First-principles data

compound	symmetry	case	measured	functional	remark	result
PdCo3Si4	R3, no. 146	at 12 GPa	-	DFT-PBEsol	-	atomic volume 10.8 A^3/atom
ordered W0.75Mo0.25Se2	Imm2, no. 44	uniaxial [001] strain of +3%	-	rVV10	-	atomic volume 21.8 A^3/atom
TaNiO4	Cmmm, no. 65	-	-	DFT-PBEsol	-	density of states within about 0.2 eV of the Fermi energy 0.395 states/eV per atom; spin polarization near EF 10.92 %; maximum site-projected spin moment 0.880 μ_B
MoSeTe	P-6m2	-	-	PBE+D3(BJ)	doubtful	electron effective mass m* 0.48 m₀
Si2CGe	Pm	-	-	DFT-PBEsol	-	density of states within about 0.2 eV of the Fermi energy 0.074 states/eV per atom
WO2	P21/c, no. 14	in the TiO2 lattice	-	DFT-HSE06	-	computed VBM–CBM gap 0.00 eV
NbN	P63mc, no. 186	-	NbN (Fm-3m): band gap = 0 eV (a metal, no gap)	HSE06+SOC	-	computed VBM–CBM gap 0.00 eV
PbCuPt2	Fm-3m, no. 225	-	-	DFT-PBEsol	-	density of states within about 0.2 eV of the Fermi energy 0.543 states/eV per atom; Fermi-surface average of vF 6.901 10⁵ m/s
VHf3N4	Imm2, no. 44	-	-	PET-OMat-S (machine-learned potential)	-	atomic volume 11.0 A^3/atom
Hg3CdMg2O6	R3, no. 146	-	-	DFT-PBEsol	-	length of lattice vector a 5.981 Å; c-axis length 17.53 Å; ρ 7.876 g cm⁻³; average nearest-neighbor distance ⟨dNN⟩ 2.064 Å; minimum first-shell distance around Cd 2.144 Å; longest center-to-vertex distance in the Cd coordination polyhedron 2.230 Å
B5P3As2	R3m	-	-	GFN1-xTB (tight binding)	-	atomic volume 12.4 A^3/atom
W3Co3SnGeSi2	Pm	-	-	PET-OMat-S (machine-learned potential)	-	atomic volume 14.8 A^3/atom
YAlN2	P3m1	-2.4% biaxial strain in the (0001) plane, other dimensions held	-	DFT-PBEsol	-	average nearest-neighbor distance ⟨dNN⟩ 1.976 Å; minimum first-shell distance around Al 1.853 Å; longest center-to-vertex distance in the Al coordination polyhedron 2.003 Å
cubic ZrBaO3	Pm-3m, no. 221	uniaxial [111] strain of -1.2%	unstrained ZrBaO3 (cubic perovskite, Pm-3m): smallest direct gap = 4.86 eV (UV-visible transmittance)	HSE06@PBE	-	computed direct band gap 5.186 eV
Cr6PSb5	R32, no. 155	in the Cr6PAs5 lattice	-	DFT-PBE	-	net spin moment 0.88 μB per atom
TeSiO4	Cmmm, no. 65	-	-	r²SCAN+rVV10	doubtful: it includes the strain energy of another functional's geometry	enthalpy of formation -1.68 eV per atom